{"formula": "Pb3Sn2S4Se", "sg": "R3m", "case": "-1.6% biaxial strain in the (0001) plane", "xc": "HISS", "calculated Eg^dir [eV]": 0.375}
{"formula": "SrCaMgAsSb", "sg": "Cmc21", "xc": "HSE06", "calculated Eg^dir [eV]": 1.732}
{"formula": "ordered Sc0.2In0.6Ga0.2N", "sg": "R3m", "case": "-0.75% equibiaxial strain in (0001)", "xc": "HISS", "calculated Eg^dir [eV]": 2.205, "strain-induced change in total energy [meV atom⁻¹]": 1.682, "average in-plane normal stress (+ tensile, − compressive) [GPa]": -2.573}
{"formula": "gamma-Ge3N4", "sg": "Fd-3m", "xc": "AM05", "calculated Eg^dir [eV]": 2.119}
{"formula": "CsCaI3", "sg": "Cmcm", "xc": "r2SCAN", "calculated Eg^dir [eV]": 4.045}
{"formula": "AgZn2I5", "sg": "P1", "xc": "PBEsol+D3", "calculated Eg^dir [eV]": 2.452}
{"formula": "BN", "sg": "Fmm2", "case": "+5.4% shear strain between [001] and [010]", "xc": "DD-PBE0", "calculated Eg^dir [eV]": 6.770, "measured": "BN (hexagonal (layered), P63/mmc): smallest direct gap 6.42 eV (film, 300 K, photocurrent excitation spectroscopy)"}
{"formula": "CaAl2S4", "sg": "R-3m", "xc": "LDA", "calculated Eg^dir [eV]": 1.428, "measured": "CaAl2S4 (Fddd): band gap 4.63 eV (single crystal, 300 K, optical energy gap)"}
{"formula": "CsRb3Sr2Ca2As4", "sg": "Fmm2", "case": "at 0.5 GPa", "xc": "HSE06", "calculated Eg^dir [eV]": 1.972}
{"formula": "RbAgSe", "sg": "P4/nmm", "xc": "SG4", "calculated Eg^dir [eV]": 0.434}
{"formula": "PbCd2SeTe2", "sg": "Cm", "xc": "HSEsol", "calculated Eg^dir [eV]": 2.077}
{"formula": "Pb2MgSnTe4", "sg": "R3m", "case": "+2% biaxial strain in the (11-20) plane, other dimensions held", "xc": "HSE06", "calculated Eg^dir [eV]": 1.153, "strain-induced change in total energy [meV atom⁻¹]": 6.036, "average in-plane normal stress (+ tensile, − compressive) [GPa]": 1.193}
{"formula": "LiTaOsSi", "sg": "F-43m", "xc": "SCAN", "calculated Eg^dir [eV]": 1.872}
{"formula": "In2PbBr2I2", "sg": "C2/m", "xc": "DD-RSH-CAM", "calculated Eg^dir [eV]": 2.178}
{"formula": "YSc2GaN4", "sg": "Cmmm", "case": "-0.8% equibiaxial strain in (001)", "xc": "HSE06", "calculated Eg^dir [eV]": 1.498}
{"formula": "Rb2CaZnF6", "sg": "Fm-3m", "xc": "DD-r2SCANH+SOC", "calculated Eg^dir [eV]": 11.95}
{"formula": "Sr2CdBi2", "sg": "Cmc21", "case": "lattice parameters set to Sr2CdSb2 values", "xc": "HSE06", "calculated Eg^dir [eV]": 0.599}
{"formula": "KMgRhCl6", "sg": "P312", "xc": "evGW0@PBEsol", "calculated Eg^dir [eV]": 4.485}
{"formula": "ordered MgS0.5Te0.5", "sg": "R3m", "case": "+1.5% equibiaxial strain in (0001)", "xc": "LAK", "calculated Eg^dir [eV]": 2.280}
{"formula": "ordered Na0.5Li1.5BF5", "sg": "C2/m", "xc": "evGW0@r2SCAN", "calculated Eg^dir [eV]": 12.72}
{"formula": "GaBNAs", "sg": "P-6m2", "case": "biaxially strained by +1% in the (0001) plane, cell otherwise fixed", "xc": "B3PW91", "calculated Eg^dir [eV]": 1.084}
{"formula": "ordered Na0.5Cs0.5SrCl3", "sg": "R3", "xc": "DD-r2SCANH", "calculated Eg^dir [eV]": 8.622}
{"formula": "BeO", "sg": "P42/mnm", "case": "[100] axis strained uniaxially by +1.5%", "xc": "PBEsol", "calculated Eg^dir [eV]": 7.073, "measured": "unstrained BeO (wurtzite, P63mc): band gap 10.6 eV"}
{"formula": "CaLaS2F", "sg": "P4/nmm", "xc": "HISS+SOC", "calculated Eg^dir [eV]": 1.247, "harmonic mean of the directional hole effective masses [m_e]": 1.226}